beta-magnesium molybdate by r²SCAN with independent particles and HSE06's gap -> Abbe value 30.4, difference in optical absorption threshold between polarizations 0.18 eV, ion-clamped dielectric constant within the independent-particle approximation (IPA) 3.75, theoretical maximum solar cell efficiency for a film 500 nm thick 0.0 %, optical absorption coefficient α at 589 nm 0.00 per μm
Fe$_{3}$Al$_{7}$N$_{10}$ (iron aluminum nitride) (R3m), (11-20) facet by r2SCAN meta-GGA -> surface formation energy 2.2 J/m^2
Y$_{2}$ReO$_{5}$ (yttrium rhenium oxide) (I4/m) by r2SCAN meta-GGA -> D$_{calc}$ 7.04 g/cm³, decomposition energy (negative if stable) 13 meV atom⁻¹, E$_{coh}$ 6.82 eV per atom
InMgSbSe (1 0 0) surface (Pmn2$_{1}$) by r²SCAN+rVV10 -> surface formation energy 0.6 J/m^2
Zr$_{2}$Nb$_{2}$MoN$_{6}$ (zirconium niobium molybdenum nitride) (Cmcm) by r2SCAN meta-GGA -> volume 12 Å^3/atom
Ca2Pt3O8 (R-3m), temperature: 300 by Boltzmann equation in r²SCAN -> average lattice thermal conductivity at 300 K from the Boltzmann transport equation with r2SCAN 26.97 W m⁻¹ K⁻¹, lattice thermal conductivity along the least conductive direction at 300 K (BTE, r2SCAN) 16.06 W m⁻¹ K⁻¹, κ$_{ph}$ anisotropy ratio (max/min, 300 K, r2SCAN-BTE) 2.02, average relative linewidth ⟨Γ/ω⟩ at 300 K from the r2SCAN phonon Boltzmann equation 0.60 %, relative coherence contribution to the lattice thermal conductivity at 300 K (BTE, r2SCAN) 1.00 %
Ho$_{2}$Pt intermetallic (Pnma), (1 1 2) facet by r2SCAN meta-GGA -> surface formation energy 1.2 J/m^2
TiHf$_{2}$K$_{6}$Te$_{6}$Cl$_{3}$ (P-31m) by r²SCAN+rVV10 -> shear modulus μ 19 GPa, tensile modulus 47 GPa
NbIrGe (niobium iridium germanide) (Pnma) by r²SCAN+rVV10 -> volume 15 Å^3/atom; vs experiment: volume 15.52 Å³/atom (diffraction)
TiVO$_{3}$ (titanium vanadium oxide) (R3c) by HSE06, on the structure from r²SCAN+U, of the electrons alone, at long wavelengths -> birefringence magnitude 0.061, refractive index (RI) 3.075
beta-strontium carbodiimide by r²SCANh -> calculated E$_{g}$^dir 5.18 eV, calculated band gap including spin-orbit coupling 4.20 eV, D$_{calc}$ 3.09 g/cm³, decomposition energy (negative if stable) -418 meV atom⁻¹
Hf2V2O9 (Cmce), temperature: 300 by r²SCAN+U -> four-phonon contribution to the total scattering rate of heat-carrying phonons at 300 K (BTE, r2SCAN+U) 13.9 %, MFP above which phonons contribute half of κ$_{L}$ at 300 K from the Boltzmann transport equation with r²SCAN+U 14.6 nm
YScAl$_{6}$ intermetallic (P4/mmm) by isotropic Eliashberg theory in r²SCAN -> r2SCAN-based critical temperature within the isotropic Migdal–Eliashberg formalism 0.0 K
AlCl3 (I4132) by r2SCAN meta-GGA -> bulk modulus 19 GPa
YNi4P2 (P42/mnm) by r2SCAN meta-GGA -> enthalpy of formation -0.9 eV per atom
CaAlSi$_{4}$ (calcium aluminum silicide) (R-3m) by r2SCAN meta-GGA -> net magnetization 0.0 μB/atom